Simulation summary

cubic Cu$_6$MgO$_8$ (space group Fm$\bar{3}$m), point defect O$_{\mathrm{i}}$[0], 30 atoms per supercell, pure elements as reference; SevenNet-0 (machine-learned potential); defect formation enthalpy ΔH$_f$ 0.83 eV
tetragonal RhLaBa$_2$(100) (space group P4/nmm), 8.2 Å thick; PET-OMat-S (machine-learned potential); surface energy σ 0.42 J m-2
orthorhombic RbCu₂VS₄ (space group Ama2, orthorhombic), K at the Rb position, 1 out of 4; HSE06; computed widest gap in the density of states around E$_F$ 2.180 eV; computed energy of the lowest unoccupied state relative to the highest occupied state 2.180 eV; vs lab value: undoped RbCu2VS4 (Ama2): band gap = 1.45 eV (optical measurement)
tetragonal TaSrNO$_2$ (space group I4cm); rVV10; computed widest gap in the density of states around E$_F$ 1.453 eV; computed energy of the lowest unoccupied state relative to the highest occupied state 1.453 eV; vs lab value: TaSrNO2 (I4/mcm): optical gap = 2.1 eV (powder, diffuse reflectance onset)
trigonal ZnAuLaAs$_2$ (space group P3m1), point defect Cd$_{\mathrm{Zn}}$, 1 out of 9; r2SCAN; electronic density of states near the Fermi level (within about 0.4 eV) 0.079 states/eV per atom
tetragonal TaTi$_2$ZrGe$_2$ (space group P4mm); vdW-DF-C09; electronic density of states near the Fermi level (within about 0.4 eV) 0.702 states/eV per atom
monoclinic SnCd$_2$Br$_6$ (space group C2/m), point defect Al$_{\mathrm{Cd}}$, 1 out of 8; LDA (remark: doubtful: it includes the strain energy of another functional's geometry); substitution energy 0.74 eV
monoclinic Ga$_3$In$_5$N$_8$ (space group Pm); DD-RSH-CAM; computed widest gap in the density of states around E$_F$ 1.379 eV; computed energy of the lowest unoccupied state relative to the highest occupied state 1.379 eV
trigonal Hg$_2$Cd$_4$Se$_3$Te$_3$ (space group P3m1), point defect Ag$_{\mathrm{Hg}}$ (next to 1 Se and 3 Te), 1 out of 6; optB88-vdW (remark: doubtful); total spin moment per cell 0.001 μ_B; maximum local spin moment 0.000 μ_B
tetragonal TaAs (space group I4$_1$md), point defect Bi$_{\mathrm{As}}$, 1 out of 18; optB88-vdW (remark: doubtful: it includes the strain energy of another functional's geometry); substitution energy 2.81 eV
orthorhombic Cd$_2$Mg$_2$CsAs$_3$ (space group Pmmm), point defect V$_{\mathrm{As}}$[0] (4-fold site), 32 atoms per supercell, pure elements as reference; PBEsol; defect formation enthalpy ΔH$_f$ 2.03 eV
orthorhombic InYN$_2$ (space group Pmmm); PBEsol; effective mass of electrons 0.16 m_e
hexagonal AlNb$_4$GeC$_2$ (space group P$\bar{6}$m2); PBEsol; electronic density of states near the Fermi level (within about 0.2 eV) 0.377 states/eV per atom
trigonal GaInF$_6$ (space group P$\bar{3}$1c), point defect V$_{\mathrm{In}}$[0], 48 atoms per supercell; LDA; total spin moment per cell 3 μ_B; maximum local spin moment 0.479 μ_B
monoclinic AlZnCa (space group C2/m), point defect Cd$_{\mathrm{Zn}}$, 1 out of 12; HSE06; electronic density of states near the Fermi level (within about 0.4 eV) 0.402 states/eV per atom
orthorhombic InBiSe$_3$(001) (space group Pnma), 13.5 Å thick; SevenNet-0 (machine-learned potential); surface energy σ 0.01 J m-2
tetragonal Zn$_4$Pt$_3$Rh (space group P4/mmm); PBEsol; electronic density of states near the Fermi level (within about 0.4 eV) 0.255 states/eV per atom
CsI2Br (space group Pnma); PET-MAD-S 1.6 (machine-learned potential); volume per atom 44.8 Å3/atom
tetragonal NiCo$_4$Fe$_5$(110) (space group P4/m), 8.8 Å thick; r2SCAN+rVV10; computed energy band gap 0.00 eV
triclinic SnW$_2$S$_4$Se$_2$ (space group P1); r2SCAN+rVV10; unit-cell parameter a 9.106 Å; lattice parameter b 9.358 Å; c 9.358 Å
monoclinic Zn$_5$CuHf$_6$ (space group C2/m), point defect Ga$_{\mathrm{Zn}}$ (site 1 of 3), 1 out of 10; PBEsol; substitution energy -0.65 eV
Zr4NbN5 (space group R-3m), neutral H interstitial, 30-atom cell; HSE06; electronic density of states near the Fermi level (within about 0.4 eV) 0.266 states/eV per atom
NiPdPt6Ge4 (space group Pm); r2SCAN+rVV10; enthalpy of formation -0.37 eV per atom
Rb2VF2Br4 (space group I4/mmm), (101) surface, 11.6 Å film; r2SCAN; surface energy σ 0.07 J m-2